DFT results

compound; symmetry; experimental value; theory; average volume per atom [Å³/atom]
monoclinic platinum diselenide (PtSe2); C2/m; PtSe2 (P-3m1): volume 20.18 Å³/atom (diffraction); rVV10; 22.6
tetragonal TiZnBi; I4/mmm; -; r²SCAN+D3(BJ)+SOC; 19.9